Calculated properties

Q: What does rev-vdW-DF2 give for a nanosheet of PtPdSTe (R3m, No. 160) (3-layer)?
A: The density of states within about 0.2 eV of the Fermi level is 0.575 states/eV per atom.

Q: What does PBE give for BiSn (I-4m2, No. 119)?
A: The lattice constant a is 6.203 Å, the lattice constant c is 3.290 Å, the density is 8.595 g/cm³, the mean distance to the nearest neighbour is 3.209 Å and the shortest distance between two atoms is 3.209 Å.

Task: estimate the rev-vdW-DF2 result for a titanium-for-zirconium substitution in Co7Zr4Ge6 (Im-3m, No. 229) (1 out of 8).
Answer: density of states within about 0.4 eV of the Fermi level 0.573 states/eV per atom

In experiments on MoS2 (2H, P63/mmc), the hole mass is 0.8 m_e (in the basal plane, 20 K, ARPES).
Task: estimate the LDA result for rhombohedral molybdenum disulfide.
Answer: hole mass (harmonic mean over directions) 0.660 m_e

As measured, bulk SiC (cubic, F-43m) has a smallest direct gap of 6.0 eV (300 K).
Q: What does HSE06@PBE give for the beta-silicon carbide (1 1 0) surface (H-terminated 13.9 Å slab)?
A: The computed smallest direct gap is 2.691 eV.

Task: estimate the PBE result for a neutral Mg vacancy in Mg2ZnO3 (Immm) (30-atom cell) (remark: doubtful: the moment doesn't fit the electron count, so bands are partly filled on this k-mesh).
Answer: net spin moment of the cell 0.973 μB and largest spin moment on one atom 0.099 μB

Task: estimate the PET-OMat-S (machine-learned potential) result for ordered Ta0.5Nb0.5Te4 (P422, No. 89).
Answer: volume 30.0 Å³/atom

Measurements on BaS (Fm-3m) find a smallest direct gap of 3.94 eV (NaCl structure, 2 K, at X).
Q: What does PBE+D3(BJ) give for rock-salt BaS (Fm-3m)?
A: The computed smallest direct gap is 2.251 eV.

Task: estimate the revTPSS result for a neutral Si vacancy (site 1 of 4) in HfTi3Si4 (Pm) (32-atom cell).
Answer: density of states within about 0.4 eV of the Fermi level 0.506 states/eV per atom

Q: What does PBEsol give for ordered Mg0.8Zn0.2O (Immm, No. 71)?
A: The bulk modulus is 163 GPa.

Task: estimate the PET-OMAD-S (machine-learned potential) result for W3NbTa2C5 (P1, No. 1).
Answer: transverse speed of sound in a polycrystal 3.428 km/s and elastic Debye temperature 508.0 K

Experimentally, Si (Fd-3m) has a volume of 20.02 Å³/atom (diffraction).
Q: What does rSCAN give for diamond cubic Si (Fd-3m)?
A: The volume is 20.1 Å³/atom.

Task: estimate the PET-OMAD-S (machine-learned potential) result for Na2LiCo3O6 (C2/m).
Answer: shear modulus (Hill average) 94.98 GPa, Young's modulus (Hill average) 233.0 GPa, Poisson's ratio (Hill average) 0.227, longitudinal speed of sound in a polycrystal 7.279 km/s, transverse speed of sound in a polycrystal 4.327 km/s and elastic Debye temperature 688.7 K

Task: estimate the PBE result for ordered Cd0.5Zn0.5Se (P3m1, No. 156).
Answer: lattice constant a 4.207 Å, lattice constant c 6.955 Å, density 5.230 g/cm³, mean distance to the nearest neighbour 2.538 Å and shortest distance between two atoms 2.483 Å

Task: estimate the PBEsol result for the W4Nb (0 1 0) surface (Fmmm, No. 69) (6.7 Å thick layer).
Answer: surface energy 3.46 J/m2

Q: What does PBE give for ordered TiTa0.5Nb0.5O4 (C222, No. 21)?
A: The largest spin moment on one atom is 0.531 μB.

Q: What does MACE-MPA-0 (machine-learned potential) give for a tellurium-for-arsenic substitution (next to 2 Ga and 2 In) in ordered In0.25Ga0.75P0.25As0.75 (Pm, No. 6) (1 out of 12)?
A: The substitution energy is 0.13 eV.

Task: estimate the HSE03 result for a neutral tin-on-titanium antisite in SnTiS3Se (P3m1, No. 156) (periodic cell with 24 atoms).
Answer: computed gap between filled and empty levels 0.112 eV

Q: What does r2SCAN give for a tin-for-aluminum substitution (next to 1 As and 3 P) in ordered Ga0.6Al0.4P0.6As0.4 (Cm, No. 8) (1 out of 6)?
A: The lattice constant a is 13.02 Å, the lattice constant b is 3.967 Å, the lattice constant c is 9.643 Å, the mean distance from the doped site to its 4 nearest neighbours is 2.571 Å and the change in volume per atom is 1.849 %.

Task: estimate the PBE result for FeMnLaGe2 (I-4m2, No. 119).
Answer: lattice constant a 4.092 Å, lattice constant c 10.76 Å, density 7.277 g/cm³, mean distance to the nearest neighbour 2.581 Å and shortest distance between two atoms 2.424 Å

Q: What does r2SCAN give for a neutral titanium vacancy in NbTiSi4 (F222, No. 22) (36-atom supercell, referenced to the pure elements)?
A: The formation energy is 4.14 eV.

Task: estimate the r2SCAN result for a neutral calcium vacancy (site 1 of 3) in rhombohedral tricalcium silicate (27-atom supercell, referenced to the pure elements).
Answer: formation energy 8.24 eV

Q: What does PET-MAD-S 1.6 (machine-learned potential) give for MoTa2C3 (C2/m, No. 12)?
A: The volume is 10.8 Å³/atom.

As measured, Hf0.5Ti0.5O2 (orthorhombic, Pbcn) has an optical gap of 3.42 eV (film, annealed, indirect allowed transition, XPS Hf:Ti 0.38:0.62, optical absorption).
Task: estimate the HSE06 result for the ordered Hf0.5Ti0.5O2 (1 0 0) surface (I-4m2, No. 119) (5.9 Å thick layer).
Answer: computed band gap 4.12 eV

Task: estimate the r²SCAN+D3(BJ) result for a sheet of SnGeBi4Se8 (Cm) (1 layer) (remark: doubtful: it includes the strain energy of another functional's geometry).
Answer: formation energy -0.34 eV/atom

Q: What does SevenNet-0 (machine-learned potential) give for Zr4AlPb (P-6m2)?
A: The formation energy is -0.25 eV/atom.

Task: estimate the rev-vdW-DF2 result for a neutral Ge vacancy (site 2 of 2) in ScGe2SbTe5 (P3m1) (36-atom cell, from the pure elements) (remark: doubtful).
Answer: formation energy 0.57 eV

Q: What does LDA give for Li4C2PN3 (Amm2)?
A: The mean electron effective mass is 0.68 m_e.

Task: estimate the r2SCAN result for an arsenic-for-sulfur substitution in MgPb2S2Se (P-3m1, No. 164) (ε_biaxial = +3%, strain plane (0001) in the ordered-cell basis, As doping level 25%).
Answer: computed widest gap near the Fermi level 0.584 eV and computed gap between filled and empty levels 0.000 eV

Task: estimate the PBEsol result for the (100) surface of LuCrO3 (Pnma) (11.0 Å film) (remark: not the ground state).
Answer: mean distance to the nearest neighbour 1.972 Å, distance between the film's outermost nuclei 9.989 Å and shortest distance between two atoms 1.866 Å

Q: What does LDA give for a neutral N interstitial in YIr2Si2 (I4/mmm) (25-atom cell, from the pure elements)?
A: The formation energy is -0.54 eV.

Q: What does PBE give for the Zn2BeS2Te (0 1 0) surface (Imm2, No. 44) (7.8 Å thick layer)?
A: The ionization energy is 4.87 eV.